Within DFT-LDA, orthorhombic cobalt nickel silicide CoNiSi2 (Pmm2, orthorhombic) is found to have a net magnetic moment μ of 0.00 μ_B/atom.

Within WC, CrNiSe2 (P-3m1) (+1.6% uniaxial strain along [1-100], other dimensions held) is found to have a net magnetic moment μ of 0.56 μ_B/atom.

BiRuSc2O6 (R3) was studied in AM05, where its net magnetic moment μ equals 0.10 μ_B/atom.

YCrO4 (I41/a) (+2% biaxial strain in the (001) plane) was studied in SCAN, where its net magnetic moment μ equals 0.17 μ_B/atom.

Within DFT (PBEsol), rhombohedral Co2AgCu2 intermetallic (R-3m, rhombohedral) is found to have a net magnetic moment μ of 0.64 μ_B/atom.

Within RPBE, L12 Fe3Pt (Pm-3m, cubic) is found to have a net magnetic moment μ of 2.15 μ_B/atom. Experiment gives Fe3Pt (Pm-3m) a saturation moment per atom of 2.2 μB (Cu3Au (L1_2) type, ordered, extrapolated to 0 K, magnetization).

orthorhombic Fe2PtNi intermetallic (Cmmm, orthorhombic) ((010) plane strained biaxially by -3%) was studied in DFT (PBEsol), where its net magnetic moment μ equals 1.54 μ_B/atom.

monoclinic manganese platinum cadmium antimonide Mn2PtCdSb2 (Pm, monoclinic) was studied in DFT (PBE), where its net magnetic moment μ equals 0.00 μ_B/atom.

rhombohedral lithium tantalum cobalt oxide Li4TaCo3O8 (R-3m, rhombohedral) was studied in r2SCAN+rVV10, where its net magnetic moment μ equals 0.62 μ_B/atom.

Fe2GeSi (P21) (at 4.5 GPa) was studied in r2SCAN meta-GGA, where its net magnetic moment μ equals 0.60 μ_B/atom. In experiments on FeSi0.5Ge0.5 (alloy, P213) at ambient pressure, the saturation moment per atom is 0.1 μB (polycrystal, spontaneous moment).

BaFe2B2O7 (Cmcm) was studied in r2SCAN meta-GGA, where its net magnetic moment μ equals 0.00 μ_B/atom.

Within optB88-vdW, orthorhombic HfMnCo intermetallic (Imma, orthorhombic) (remark: not the ground state) is found to have a net magnetic moment μ of 0.35 μ_B/atom.

Within DFT (PBE), orthorhombic TaMn3Zn4 intermetallic (Cmmm, orthorhombic) ((100) plane strained biaxially by +1.5%) is found to have a net magnetic moment μ of 0.99 μ_B/atom.

Within WC, trigonal cobalt silicide CoSi2 (P-3m1, trigonal) (at the lattice parameters of CoGe2) is found to have a net magnetic moment μ of 0.00 μ_B/atom.

orthorhombic Co3Ag3Sn2 intermetallic (Pmm2, orthorhombic) was studied in DFT (PBEsol), where its net magnetic moment μ equals 0.50 μ_B/atom.

hexagonal MnPtGa intermetallic (P6_3/mmc, hexagonal) ((0001) plane strained biaxially by -0.8%) was studied in optB86b-vdW, where its net magnetic moment μ equals 1.13 μ_B/atom. Experimentally, unstrained MnPtGa (Ni2In type, P63/mmc) has a saturation moment per atom of 0.8767 μB (powder, 4 K, VSM magnetometry).

Within DFT (PBE), orthorhombic MnFeCoNi5 intermetallic (Pmm2, orthorhombic) ((001) plane strained biaxially by +3.6%) is found to have a net magnetic moment μ of 1.32 μ_B/atom.

YErV2O8 (I-4) (+3% biaxial strain in the (001) plane) was studied in DFT (PBEsol), where its net magnetic moment μ equals 0.25 μ_B/atom.

monoclinic Er2O7Si2 (C2/m, monoclinic) was studied in DFT (PBEsol), where its net magnetic moment μ equals 0.55 μ_B/atom.

tetragonal potassium lanthanum chromium oxide KLaCr2O6 (P4/mmm, tetragonal) was studied in r2SCAN meta-GGA, where its net magnetic moment μ equals 0.40 μ_B/atom.

Mg2CdFeO4 (P4/mmm) (at 10 GPa) was studied in HSE06 hybrid DFT, where its net magnetic moment μ equals 0.50 μ_B/atom.

beta-BFe was studied in DFT (PBE), where its net magnetic moment μ equals 0.58 μ_B/atom. As measured, it has a saturation moment per atom of 0.56 μB (extrapolated to 0 K).

orthorhombic strontium ruthenium oxide SrRuO3 (Imma, orthorhombic) ((001) plane strained biaxially by +1.5%) was studied in DFT-LDA, where its net magnetic moment μ equals 0.31 μ_B/atom. Experiment gives unstrained SrRuO3 (orthorhombic) a saturation moment per atom of 0.28 μB (low temperature).

Within DFT (PBEsol), ReFe2Si (Fm-3m) (on the lattice of MnFe2Si) is found to have a net magnetic moment μ of 0.63 μ_B/atom.

Within DFT-LDA, EuO (Fm-3m) (+1% uniaxial strain along [111], other dimensions held) is found to have a net magnetic moment μ of 3.45 μ_B/atom. In the lab, unstrained EuO (NaCl type, Fm-3m) shows a saturation moment per atom of 3.4 μB (0 K).

Within vdW-DF-C09, rhombohedral TiTaCo8Cu2 intermetallic (R3m, rhombohedral) (-3% [0001] uniaxial strain) (remark: doubtful) is found to have a net magnetic moment μ of 0.46 μ_B/atom.

rhombohedral lithium niobium osmium oxide Li2NbOsO6 (R3, rhombohedral) ((0001) in-plane biaxial strain of -2.4%, no out-of-plane cell relaxation) was studied in DFT (PBEsol), where its net magnetic moment μ equals 0.12 μ_B/atom.

Within r2SCAN meta-GGA, monoclinic silver copper cobalt oxide Ag8Cu3Co2O10 (Cm, monoclinic) is found to have a net magnetic moment μ of 0.00 μ_B/atom.

Within SCAN, tetragonal CoPtMnNi intermetallic (P4mm, tetragonal) is found to have a net magnetic moment μ of 1.67 μ_B/atom.

hexagonal RhCu intermetallic (P-6m2, hexagonal) was studied in DFT-LDA, where its net magnetic moment μ equals 0.00 μ_B/atom.

orthorhombic NiO6Rb2Si2 (C222_1, orthorhombic) was studied in PBE+U, where its net magnetic moment μ equals 0.18 μ_B/atom.

α-FeO4S (AFM, alternating (010) planes) was studied in DFT (PBE), where its net magnetic moment μ equals 0.00 μ_B/atom.